Simulation summary

SnHgAg<sub>2</sub>Se<sub>2</sub>S<sub>2</sub> (C2, No. 5) was studied in the Bethe-Salpeter equation for an X-ray absorption spectrum (on r2SCAN's bands), where its X-ray absorption cross section at the first maximum of the sulfur K edge from the Bethe–Salpeter equation equals 0.18 Mb.
Ba3GeO4 (Pmn21) was studied in G0W0@r2SCAN, where its calculated minimum direct G0W0 band gap without excitonic effects equals 4.21 eV.
a (0 2 1)-oriented Bi<sub>2</sub>Cs<sub>5</sub> surface (Ibam, No. 72) was studied in DFT-r2SCAN, where its work function equals 2.05 eV.
a (1 1 1)-oriented HgCu<sub>2</sub>GeTe<sub>3</sub>S surface (Cm, No. 8) was studied in r2SCAN+rVV10, where its surface energy γ equals 0.48 J m-2.
Zr<sub>2</sub>MgN<sub>3</sub> (Immm, No. 71) was studied in DFT-r2SCAN, where its magnetic moment per atom equals 0.00 μB per atom.
Within DFT-HSE06, dicyanogen (Pbca, No. 61) is found to have a minimum direct CB1–CB2 splitting near the CBM (HSE06, up to 5 eV) of 0.16 eV and a heavier-carrier mean m* from HSE06 of 3.69 m_e.
OsSc<sub>3</sub>C<sub>4</sub> (Immm, No. 71) was studied in DFT-r2SCAN, where its magnetic moment per atom equals 0.00 μB per atom.
Cu3Au-type Pt<sub>3</sub>Cr was studied in r2SCAN+rVV10, where its atomic volume equals 14.6 Å³/atom. In experiments on it, the volume is 14.52 Å³/atom (diffraction).